Compound, Symmetry, System, Functional, Result, expt.
intermetallic TiCo3Al2, P-3m1, -, PET-OMat-S (machine-learned potential), minimum optical phonon frequency ω_min at the Γ point (imaginary modes negative) 194.3 cm^-1, -
wurtzite GaN, -, +0.75% biaxial strain in the (0001) plane, vdW-DF2, minimum optical phonon frequency ω_min at the Γ point (imaginary modes negative) 131.8 cm^-1, -
AlGaSb2, P3m1, -, PET-OMAD-S (machine-learned potential), minimum optical phonon frequency ω_min at the Γ point (imaginary modes negative) 43.50 cm^-1, -
SiGeO4, I41md, +1% uniaxial strain along [001], PET-MAD-S 1.6 (machine-learned potential), minimum optical phonon frequency ω_min at the Γ point (imaginary modes negative) 206.4 cm^-1, -
SSeW, P-3m1, -2.4% uniaxial strain along [1-100], GFN1-xTB (tight binding), minimum optical phonon frequency ω_min at the Γ point (imaginary modes negative) 22.86 cm^-1, -
K2PtBr4 (potassium platinum bromide), P4/mmm, "+2.4% biaxial strain in the (001) plane, other dimensions held", PET-OMat-S (machine-learned potential), minimum optical phonon frequency ω_min at the Γ point (imaginary modes negative) 35.76 cm^-1, -
ordered InP0.5As0.5, P-4m2, at 2 GPa, optB88-vdW, minimum optical phonon frequency ω_min at the Γ point (imaginary modes negative) 52.48 cm^-1, -
WS2 (tungsten sulfide), P6_3/mmc, -1% biaxial strain in the (0001) plane, PBE+D3(BJ), "minimum optical phonon frequency ω_min at the Γ point (imaginary modes negative) 30.65 cm^-1; relative permittivity εr (electronic contribution, averaged over directions) 11.54; isotropically averaged refractive index n(λ → ∞) 3.397", "unstrained WS2 (3R, R3m): electronic permittivity 19 (in the basal plane, 298 K, derived from reflectance at 0.83 um); unstrained WS2 (layered, uniaxial, P63/mmc): refractive index 2.44 (at 1550 nm, along c, spectroscopic ellipsometry)"
ordered PbS0.5Se0.5, Amm2, -, rev-vdW-DF2, minimum optical phonon frequency ω_min at the Γ point (imaginary modes negative) -29.57 cm^-1, -
wurtzite CdS, P6_3mc, -, PBE, minimum optical phonon frequency ω_min at the Γ point (imaginary modes negative) 43.58 cm^-1, -
Ca2AlNbO6 (calcium aluminum niobium oxide), P4/mmm, -, MACE-MPA-0 (machine-learned potential), minimum optical phonon frequency ω_min at the Γ point (imaginary modes negative) -72.22 cm^-1, -
intermetallic Ti2Ag, I4/mmm, -1.5% uniaxial strain along [110], PET-OMat-S (machine-learned potential), minimum optical phonon frequency ω_min at the Γ point (imaginary modes negative) 119.2 cm^-1, -